NaMnAsO$_{4}$ (Pc, no. 7) was studied in r2SCAN+U, where its V/N equals 16.0 Å³ per atom. Experimentally, NaMnAsO4 (Pnma) has a volume of 12.76 Å³/atom (diffraction).
TlInS2-III (P63/mmc) was studied in HSE06, where its computed minimum direct energy gap equals 1.98 eV. In the lab, TlInS2 (layered, C2/c) shows a smallest direct gap of 2.58 eV (10 K, absorption and reflection spectroscopy).
NaOs$_{2}$P$_{2}$ (I4/mmm, no. 139) was studied in r²SCAN, where its density equals 9.89 g/cm³, its energy relative to competing phases equals 35 meV per atom, its crystal binding energy relative to isolated atoms equals 5.23 eV per atom and its density of states at the Fermi energy equals 0.50 per eV per atom.
CoFeF$_{6}$ (Imma, no. 74) was studied in r2SCAN+U, where its V/N equals 16.9 Å³ per atom.
Within r2SCAN+rVV10, CsCr2F7 (Cmcm) is found to have an E$_{f}$ of -3.15 eV per atom.
K$_{3}$WN$_{3}$ (Cmcm, no. 63) was studied in HSE06, where its computed minimum direct energy gap equals 2.58 eV.
Within r²SCAN, MgGeO$_{2}$(OH)$_{2}$ (P2$_{1}$/c, no. 14) is found to have an E$_{f}$ of -1.84 eV per atom.
NaTiF3 (Fddd) was studied in r2SCAN+U, where its largest atomic magnetic moment equals 1.39 μ_B, its magnetisation μ$_{0M}$ equals 0.00 T and its E(lowest non-FM order) − E(FM) equals -25 meV per magnetic atom.
Gd2Ni2Al (Immm) was studied in r²SCAN, where its E$_{f}$ equals -0.46 eV per atom.
Co3CrI8 (C2/m) was studied in r2SCAN+U+rVV10, where its density equals 5.41 g/cm³.
Within DD-r2SCANH with spin-orbit coupling, barium hydride (BaH$_{2}$) (P4$_{2}$/mnm, no. 136) is found to have a computed E$_{gap}$ of 4.19 eV.
Within GGA-PBE, BeZnB6 (R-3m) is found to have a net spin moment of 0.00 Bohr magnetons per atom.